Calculated properties

Calculations on Ti2GaGe3 (Amm2) (+1.6% (001) biaxial strain) with HSEsol yield a calculated band gap Eg of 0.00 eV.

Calculations on nitrogen (N) (P6_3/mmc) (at 0.5 gigapascals) with r²SCAN+D3(BJ) yield a calculated band gap Eg of 7.51 eV. In the lab, N2 (Pa-3) shows an optical gap of 8.5 eV (film, 6 K, VUV absorption).

Calculations on Rb4SeS5 (Cm) with HSE06 yield a calculated band gap Eg of 2.23 eV.

With HISS+SOC, we obtain for Sr2Mg2HfScPt4 (C222) a calculated band gap Eg of 0.00 eV.

With LDA, we obtain for NbRuB (P-62m) a calculated band gap Eg of 0.00 eV. Experiment gives NbRuB (Pmma) a band gap of 0 eV (a metal, no gap).

With evGW0@r²SCAN, we obtain for SrAs2S4 (P1) a calculated band gap Eg of 2.73 eV.

With HSE06, we obtain for BeZn3Te4 (P-43m) (+3% biaxial (001) strain at constant perpendicular cell length) a calculated band gap Eg of 2.31 eV.

Calculations on SrSbO2Cl (Cmcm) with WC yield a calculated band gap Eg of 3.06 eV.